Simulation summary

- InMn2Rh3 (P4/mmm), +0.8% uniaxial strain along [001]: LAK atomic volume 16 Å³ per atom
- monoclinic Ni8Pd4Co (#12): EAM (force field) atomic volume 12 Å³ per atom
- tetragonal Pt4ErSr2Si3 (#115), under biaxial strain of -2% in the (001) plane: PBEsol atomic volume 19 Å³ per atom
- tetragonal Ni6TaAs (#123): MACE-MPA-0 (machine-learned potential) atomic volume 12 Å³ per atom
- cubic HgI (#216), at 0.5 gigapascals: LDA atomic volume 41 Å³ per atom; vs observed: HgI (I4/mmm) at ambient pressure: volume 35.39 Å³/atom (diffraction)
- BeHg2Zn2Se5 (R3m): PET-OMat-S (machine-learned potential) atomic volume 25 Å³ per atom
- dolomite MgCaC2O6: PBEsol atomic volume 11 Å³ per atom; vs observed: volume 10.69 Å³/atom (diffraction)
- CeNi2P2 (I4/mmm): r²SCAN atomic volume 14 Å³ per atom